{"formula": "InSe3", "sg": "No. 1", "xc": "HSE06+D3(BJ)", "Voigt–Reuss–Hill shear modulus [GPa]": 11.33, "Hill-averaged Young's modulus [GPa]": 29.35, "isotropic Poisson ratio (VRH)": 0.295}
{"formula": "Ga3AlSbAs3", "sg": "No. 156", "xc": "GGA-PBEsol", "Voigt–Reuss–Hill shear modulus [GPa]": 36.50, "Hill-averaged Young's modulus [GPa]": 92.00, "single-crystal elastic constant C11 [GPa]": 116.1, "single-crystal elastic constant C12 [GPa]": 43.27, "single-crystal elastic constant C13 [GPa]": 29.62, "single-crystal elastic constant C33 [GPa]": 138.7}
{"formula": "TaHfC2", "sg": "No. 160", "xc": "SevenNet-0 (machine-learned potential)", "Voigt–Reuss–Hill shear modulus [GPa]": 117.0, "Hill-averaged Young's modulus [GPa]": 306.6, "single-crystal elastic constant C11 [GPa]": 430.4, "single-crystal elastic constant C12 [GPa]": 165.7, "single-crystal elastic constant C13 [GPa]": 184.5, "single-crystal elastic constant C33 [GPa]": 498.5, "lab value": "TaHfC2 (alloy, Fm-3m): Young's modulus = 559.3 GPa"}
{"formula": "BiAlF6", "sg": "No. 148", "xc": "GGA-PBEsol", "Voigt–Reuss–Hill shear modulus [GPa]": 21.79, "Hill-averaged Young's modulus [GPa]": 42.53, "single-crystal elastic constant C11 [GPa]": 37.95, "single-crystal elastic constant C12 [GPa]": -17.13, "single-crystal elastic constant C13 [GPa]": 12.56}